Computed values

1. Ba2Mg4PbSb3 [P-4m2]: PET-OMat-S (machine-learned potential) shear modulus (VRH average) 11.69 GPa, Young's modulus E in the Hill approximation 31.52 GPa, highest Γ-point phonon frequency of the simulation cell 232.2 cm⁻¹, Hill-averaged Poisson ratio 0.348, longitudinal sound velocity v_l (polycrystalline) 3.153 km s⁻¹, polycrystalline transverse sound velocity 1.520 km s⁻¹
2. Al2AsSb [R3m], neutral Al-on-Sb antisite, 28-atom cell, from the pure elements: PW91 (remark: doubtful: it includes the strain energy of another functional's geometry) formation energy E_f 2.33 eV
3. MgO (magnesium monoxide), (001) face, 17.0 Å thick: PBE+D4 electron affinity 1.42 eV [experimental value: MgO (rocksalt, Fm-3m): electron affinity 0.85 eV (300 K)]
4. orthorhombic PtNi5 intermetallic [Pmmm, orthorhombic], (110) face, 6.3 Å thick: GGA-PBE work function 5.12 eV
5. zincblende cadmium(II) selenide [F-43m, cubic]: HSE06@PBE calculated smallest direct gap 1.373 eV [experimental value: band gap 1.7 eV (sphalerite, 300 K, direct)]
6. monoclinic sodium silver copper oxide (Na2AgCuO4) [Pm, monoclinic], biaxially strained by +0.5% in the ordered crystal's own (100) plane: GGA-PBE a 3.756 Å, b-axis lattice constant 5.658 Å, cell parameter along the c axis 5.906 Å
7. orthorhombic manganese vanadium oxide (MnVO4) [Pmn2_1, orthorhombic]: MACE-MPA-0 (machine-learned potential) (remark: without LO-TO splitting) highest optical phonon frequency at Γ 552 cm⁻¹
8. Co2PdNi [R-3m]: MACE-MPA-0 (machine-learned potential) frequency of the lowest Γ-point optical mode (negative values denote imaginary frequencies) 46.23 cm⁻¹
9. 3R graphite (carbon), ultrathin sheet, 1L: DFT-LDA (remark: doubtful) work function 4.55 eV [experimental value: C (graphene monolayer, P63/mmc): work function 4.4 eV (monolayer, UPS)]
10. monoclinic MoSeTe3W [C2/m, monoclinic], ultrathin sheet, 1L: rev-vdW-DF2 (remark: doubtful) electron affinity 3.98 eV
11. B20 ruthenium monosilicide, neutral ruthenium-on-silicon antisite defect, silicon-rich, 32 atoms/cell: AM05 (remark: doubtful: it includes the strain energy of another functional's geometry) formation energy E_f 4.58 eV
12. chalcopyrite lithium indium ditelluride, neutral missing indium atom, 32 atoms per supercell: AM05 calculated largest gap near E_F 1.258 eV, calculated gap between the highest occupied and lowest unoccupied levels 0.000 eV [experimental value: undoped LiInTe2 (tetragonal, I-42d): band gap 1.5 eV (direct)]
13. trigonal indium gallium aluminum phosphide (InGaAlP3) [P3m1, trigonal], sulfur-on-phosphorus substitution (next to 1 Ga and 3 In), sublattice concentration 1/12: GGA-PBE a 3.999 Å, cell parameter along the c axis 9.855 Å, mean distance between the dopant and its 4 nearest neighbours 2.569 Å, volume change per atom 0.597 %
14. tetragonal C8NbSi4Ta3 [I-4m2, tetragonal]: GGA-PBEsol mean atomic volume 12.2 Å3/atom
15. trigonal GeSi2Sn [P3m1, trigonal], (11-20) face, 6.1-Å-thick slab passivated with hydrogen: DFT-LDA ionisation energy 5.03 eV
16. Hf4C3N [Pm-3m]: GGA-PBE formation energy per atom -1.22 eV atom⁻¹
17. orthorhombic Cu2InAl3 intermetallic [Fmm2, orthorhombic], (110) face, 8.6 Å thick: PBEsol+D3(BJ) (remark: doubtful: it includes the strain energy of another functional's geometry) surface formation energy 1.60 J/m2
18. Ga2O3 (gallium sesquioxide), (100) slab, t ≈ 12 Å, outermost Ga atoms replaced with In: DFT-LDA ionisation energy 6.94 eV
19. InAlO3 [P63/mmc], P substituting for O (4-fold site), 1 in 18: SevenNet-l3i5 (machine-learned potential) energy of substitution 5.52 eV
20. HfTi2VO8 [Cm]: SevenNet-0 (machine-learned potential) mean atomic volume 12.9 Å3/atom
21. L12 scandium trialuminide [Pm-3m, cubic]: GGA-PBEsol average DOS within approximately ±0.2 eV of the Fermi level 0.329 states/eV per atom, average v_F 7.151 10⁵ m/s
22. LuF3 [P-3c1], (0001) surface, 3.4 Å film: GGA-PBE calculated bandgap 5.83 eV
23. rhombohedral AlGaInO6Sc [R3, rhombohedral]: SevenNet-l3i5 (machine-learned potential) formation energy per atom -2.42 eV atom⁻¹
24. B3 aluminum monophosphide, cadmium-on-aluminum substitution, sublattice concentration 1/16: GGA-PBEsol a 5.491 Å, mean distance between the dopant and its 4 nearest neighbours 2.509 Å, volume change per atom 1.111 %
25. trigonal cadmium mercury zinc sulfide (CdHgZn2S4) [P3m1, trigonal], neutral missing sulfur atom (next to 4 Zn), 32-atom supercell, elemental reference states: GGA-PBEsol formation energy E_f 3.63 eV
26. CdSnAsP [I212121]: r2SCAN meta-GGA mean atomic volume 26.9 Å3/atom
27. ilmenite CdSnO3 [R-3], (11-20) surface, 8.2 Å film: r2SCAN meta-GGA ionisation energy 7.07 eV
28. tetragonal rhenium molybdenum oxide (Re3MoO12) [P4/mmm, tetragonal], neutral missing oxygen atom (site 5 of 5), 32 atoms per supercell: r2SCAN meta-GGA mean radial displacement of the defect's first coordination shell (positive outward) 0.098 Å, maximum host-atom displacement Δr_max 0.098 Å
29. Si2As2O [Cmc21], (010) surface, 12.6 Å film: GGA-PBEsol average nearest-neighbor distance ⟨d_NN⟩ 1.931 Å, film thickness t from the outermost nuclear positions 10.41 Å, shortest interatomic contact 1.665 Å
30. orthorhombic GeHgSe2 [Pmn2_1, orthorhombic], (100) face, 5.9 Å thick: GGA-PBEsol work function 5.42 eV
31. tetragonal lanthanum iridium phosphide (LaIrP) [I4_1md, tetragonal]: PET-OMat-S (machine-learned potential) mean atomic volume 20.9 Å3/atom
32. GaS (gallium monosulfide), indium-on-gallium substitution in a sheet, sublattice concentration 1/18: DFT-LDA electron affinity 4.29 eV